Calculated properties

At the PET-OMat-S (machine-learned potential) level, LaAuZnAs2 (P3m1) shows a lowest optical phonon at the zone centre (negative if imaginary) of 48.30 cm⁻¹.
At the GGA-PBEsol level, Sc3Sb2S (Immm, orthorhombic) (remark: without LO-TO splitting) shows a highest zone-center phonon of 289 cm-1.
At the PET-OMat-S (machine-learned potential) level, MgCeSn (I4/mmm, tetragonal) (ε_biax = +1% in the (100) plane) shows a lowest optical phonon at the zone centre (negative if imaginary) of 50.94 cm⁻¹.
At the LDA (VWN) level, YZn5 (P6/mmm) shows a density of states within about 0.2 eV of the Fermi level of 0.330 states/eV per atom.
At the HSE06 level, SrTiO3 (P2_1/m, monoclinic) (uniaxial strain ε = -3% along [001]) shows a calculated band gap of 5.79 eV. As measured, unstrained SrTiO3 (Pm-3m) has a band gap of 3.2 eV (bulk).
According to r²SCAN, Hg2SnSiBi4 (I-4) has a density of states within about 0.2 eV of the Fermi level of 0.126 states/eV per atom.
At the GGA-PBEsol level, Zn4Al (C2/m) shows a resistivity at 300 K of 5.6 μΩ cm.
According to PET-OMat-S+D3(BJ) (machine-learned potential), GaS (R3m, rhombohedral) has a volume of 21.4 Å³/atom. When GaS (P63/mmc) is measured, the volume is 21.57 Å³/atom (diffraction).
According to PET-OMAD-S (machine-learned potential), B1 GaN has a volume of 9.4 Å³/atom. In experiments on GaN (P63mc), the volume is 11.52 Å³/atom (diffraction).
According to MACE-MPA-0 (machine-learned potential), Ru2PtNi (P4mm) has an elastic constant C44 of 148.5 GPa, a Poisson's ratio (Hill average) of 0.267, a longitudinal speed of sound in a polycrystal of 5.367 km/s, a transverse speed of sound in a polycrystal of 3.026 km/s and an elastic Debye temperature of 418.8 K.
At the MACE-MPA-0 (machine-learned potential) level, Zr2AuC (R-3m, rhombohedral) (remark: without LO-TO splitting) shows a highest zone-center phonon of 454 cm-1.
At the GGA-PBEsol level, LaIn2Al2 (I4/mmm, tetragonal) shows a density of 5.929 g/cm³, a mean distance to the nearest neighbour of 2.882 Å and a mean distance from In to its 5 nearest neighbours of 2.740 Å.
At the r²SCAN level, Ag4CuSi (P4/mmm, tetragonal) shows a density of 8.047 g/cm³, a mean distance to the nearest neighbour of 2.593 Å, a lattice constant a of 4.277 Å, a lattice constant c of 5.900 Å and a mean distance from the Ag site to its 10 nearest neighbours of 2.839 Å.
According to LAK, LiCa2PSe (P4/mmm, tetragonal) has a hole mass (harmonic mean over directions) of 0.419 m_e.
At the PET-OMat-S (machine-learned potential) level, CGeSi3 (R3m) (remark: without LO-TO splitting) shows a highest zone-center phonon of 752 cm-1.
According to LDA, Au3AgCu2 (P4/mmm, tetragonal) (remark: doubtful: it relaxed to a cell whose proportions differ from the given one's by over 8%) has a lowest optical phonon at the zone centre (negative if imaginary) of 69.91 cm⁻¹.
At the HSE06 level, Zn7S5Te2 (R3m, rhombohedral) shows an electron effective mass of 0.18 m_e.
At the HSE06 level, ordered Ga0.25Al0.75P0.25Sb0.75 (Pm, monoclinic) (remark: doubtful: it includes the strain energy of another functional's geometry) shows a formation energy of -0.33 eV/atom.
According to LDA, ordered In0.25Ga0.5Al0.25Sb (I-4, tetragonal) has a volume of 29.3 Å³/atom.
According to Tersoff (force field), GeSi3 (I-42d) (+1.5% uniaxial strain along [100]) has an energy relative to the unstrained cell of 1.441 meV/atom and a uniaxial stress, positive in tension of 1.500 GPa.
At the BLYP level, TaRh2Al (Fm-3m, cubic) shows a formation energy of -0.68 eV/atom.
According to GGA-PBEsol, HfZr3Ga4 (Cm) has a formation energy of -0.66 eV/atom.
At the SOGGA level, NbSe2H (R3m, rhombohedral) shows a hole mass (harmonic mean over directions) of 1.261 m_e.
At the MACE-MPA-0 (machine-learned potential) level, Zn3Pt6CoNi2 (C2/m, monoclinic) shows a formation energy of -0.31 eV/atom.
At the vdW-DF3-opt1 level, V2In (I4/mmm, tetragonal) shows a density of states within about 0.2 eV of the Fermi level of 0.706 states/eV per atom and a mean Fermi velocity of 3.462 10⁵ m/s.
At the MACE-MPA-0 (machine-learned potential) level, Ni6Ga4AlSn (I4/mmm, tetragonal) shows a shear modulus (Hill average) of 27.67 GPa, a Young's modulus (Hill average) of 78.15 GPa, an elastic constant C11 of 214.7 GPa, an elastic constant C12 of 90.15 GPa, an elastic constant C13 of 142.5 GPa and an elastic constant C33 of 155.6 GPa.
According to GGA-PBEsol, MgHgZnSe3 (Pmm2, orthorhombic) (remark: without LO-TO splitting) has a highest zone-center phonon of 322 cm-1.
At the GGA-PBEsol level, Sc4InN2S (P-6m2, hexagonal) (cell parameters taken from Sc4InC2S) (remark: doubtful) shows a resistivity at 300 K of 31.6 μΩ cm.
At the HSE06 level, AcAg2BS4 (I222) (-3.6% uniaxial strain along [100]) shows a calculated smallest direct gap of 1.570 eV.
At the HSE06 level, Sc3AsS2 (Immm, orthorhombic) shows a bulk modulus of 102 GPa.
At the GGA-PBEsol level, Ca5As8 (C2/m, monoclinic) shows a transverse speed of sound in a polycrystal of 2.747 km/s and an elastic Debye temperature of 311.2 K.
According to rev-vdW-DF2, γ-InSe (R3m, rhombohedral) has a volume of 29.9 Å³/atom.